Computed values

* spinel Sn3N4 in Fd-3m, at 6 GPa: GGA-PBEsol volume 12.8 Å³ per atom
* NiCo₂Fe₃ in P2/m: MEAM (force field) volume 11.6 Å³ per atom
* γ-CuTi: EAM (force field) volume 14.8 Å³ per atom [measured: volume = 14.22 Å³/atom (diffraction)]
* Ba2ZrTiO6 in Pmm2, at 6 GPa: PET-OMat-S+D3(BJ) (machine-learned potential) volume 13.5 Å³ per atom
* Ge7Sn in P3m1: PET-MAD-S 1.6 (machine-learned potential) volume 24.6 Å³ per atom
* GeSi₃C₃Sn in P3m1: PET-OMAD-S (machine-learned potential) volume 13.9 Å³ per atom
* BaSrTi2O6 in R3m: GGA-PBE volume 12.8 Å³ per atom
* NbTa₂N₃ in P6̄2m, uniaxial [0001] strain of +2%: GGA-PBEsol volume 11.4 Å³ per atom
* ordered Sn₀.₃₇₅Si₀.₁₂₅Ge₀.₅ in P3m1: GGA-PBEsol volume 26.7 Å³ per atom
* ScB₃N₄ in Pmm2: rev-vdW-DF2 volume 10.6 Å³ per atom
* ordered CdSe₀.₂₅S₀.₂₅Te₀.₅ in P4/mmm: r2SCAN meta-GGA volume 25.0 Å³ per atom
* ordered PtSe₁.₅Te₀.₅ in P3m1, -1.6% (0001) biaxial strain: vdW-DF-C09 volume 21.4 Å³ per atom
* RuCaO₃ in Pnma, uniaxial [100] strain of -1.6%: CHGNet 0.3.0 (machine-learned potential) volume 11.7 Å³ per atom [measured: unstrained RuCaO3 (Pnma): volume = 11.29 Å³/atom (diffraction)]
* ReTaS₂Te₂ in P6̄m2: PBE+D3(BJ) volume 20.0 Å³ per atom
* Mg2SSe in P4/mmm, -0.75% uniaxial strain along [110]: GGA-PBEsol volume 18.7 Å³ per atom
* Sn₂ReMoS₈ in P3m1: PBE+D3(BJ) volume 19.6 Å³ per atom
* IrRu in P6̄m2: CHGNet 0.3.0 (machine-learned potential) volume 14.2 Å³ per atom
* ordered MgS₀.₅Te₀.₅ in P3m1: GGA-PBEsol volume 27.5 Å³ per atom
* Ti₂CN in P3̄m1: GFN1-xTB (tight binding) volume 9.5 Å³ per atom
* rutile (TiO₂), +0.5% (001) biaxial strain: r2SCAN meta-GGA volume 10.5 Å³ per atom [measured: unstrained TiO2 (P42/mnm): volume = 10.41 Å³/atom (diffraction)]
* rock-salt HfN: r2SCAN meta-GGA volume 11.5 Å³ per atom [measured: volume = 11.53 Å³/atom (diffraction)]
* Bi2Sb2SeTe5 in Cm: DFT-LDA volume 30.8 Å³ per atom
* MoZr₂HfSi₄ in Pmmm, pressure: 10 GPa: PET-OMAD-S (machine-learned potential) volume 15.4 Å³ per atom
* InAlCdTe₄ in I4̄, pressure: 2 GPa: PET-OMat-S+D3(BJ) (machine-learned potential) volume 31.2 Å³ per atom